Calculated properties

tetragonal copper zinc tin sulphide (I-4, tetragonal), -2.4% (001) biaxial strain
functional: r2SCAN
mean atomic volume: 19 Å³/atom
measured: unstrained Cu2ZnSnS4 (I-4): volume = 20.02 Å³/atom (293 K, diffraction)